Compound & System & Method & Remark & Highest optical phonon frequency at Γ [cm-1] & measured \\
\hline
wurtzite gallium phosphide & +2.4% uniaxial strain along [11-20], other dimensions held & GGA-PBEsol & without LO-TO splitting & 359 & unstrained GaP (zinc blende, F-43m): highest zone-centre phonon 367 cm⁻¹ (Raman spectroscopy) \\